Simulation summary

NbIrGe (F-43m) | PET-OMAD | temperature derivative of pressure at constant volume and 300 K from a machine-learned interatomic potential: 4.08 MPa/K
Cl2 F2 Rb1 Sc1 (P4/mmm) | r2SCAN (remark: without LO-TO splitting) | maximum zone-center phonon frequency (no LO-TO splitting): 427 cm⁻¹
I1 P2 Sb1 Zn2 (C2/c) | r2SCAN+rVV10 | cell volume per atom: 23.5 Å³ per atom
In4 Na1 Pd1 (Pmma) | a learned potential, at 300 K with vibrations, on a structure that the potential relaxed and DFT didn't | V(300 K) from an ML potential including phonons: 23.21 Å³ per atom
rhombohedral potassium niobium oxide (R3m) | HSE06 | cell volume per atom: 13.0 Å³ per atom [expt.: KNbO3 (P4mm): volume 12.98 Å³/atom (diffraction)]
Ca1 F3 Na1 (R3c) | r2SCAN | ε_inf: 1.95
Al3 Mg5 Pd1 (P-62m) | r2SCAN | net magnetic moment μ: 0.00 μ_B/atom
D022 titanium trialuminide | r2SCAN | ρ: 3.41 g/cm^3 | energy above the convex hull of competing phases: 9 meV atom⁻¹ | N(EF): 0.40 per eV per atom [expt.: density 3.4 g/cm³]
MgNi3In2 (P6/mmm) | r2SCAN | net magnetic moment μ: 0.00 μ_B/atom
In1 Sn7 (P-43m) | PBEsol, quasi-harmonic to first order | αL (directional mean, 300 K, PBEsol): 5.3 10⁻⁶/K | mean linear CTE (300–1000 K, PBEsol): 5.7 10⁻⁶/K | Grüneisen γ (PBEsol, 300 K): 0.54 | PBEsol thermal pressure coefficient at 300 K: 0.62 MPa/K
BaNb2O6 (P-3c1) | r2SCAN | ρ: 4.94 g/cm^3 | atomization energy per atom: 6.66 eV per atom [expt.: BaNb2O6 (orthorhombic): density 5.44 g/cm³ (298 K)]
H1 Ni1 Ta2 (Cc) | r2SCAN | ΔHf: -0.26 eV per atom
Bi1 Hg1 Mg1 Na1 (F-43m) | PBEsol, at 300 K with vibrations | PBEsol volume at 300 K including vibrational effects: 24.99 Å³ per atom
Sb1 Ti2 (I4/mmm) | r2SCAN | signed spin polarisation of the current (majority +, minority −): 0.0 % | minimum plasma frequency over all directions: 2.07 eV | largest principal plasma frequency: 2.07 eV | resistivity–mean free path product: 27.0 10⁻¹⁶ Ω m² | best-axis resistivity scaling figure of merit ρ0 × λ: 26.1 10⁻¹⁶ Ω m² | ρ0λ along the worst transport axis: 27.4 10⁻¹⁶ Ω m²
Li3IrPd2 (P-6m2) | phonons alone in r2SCAN, at 300 K | electronic mean free path ℓ at T = 300 K calculated with r²SCAN: 23.8 nm
Cl5 K3 Tl2 (P4/mmm) | r2SCAN+rVV10 | ΔHf: -1.84 eV per atom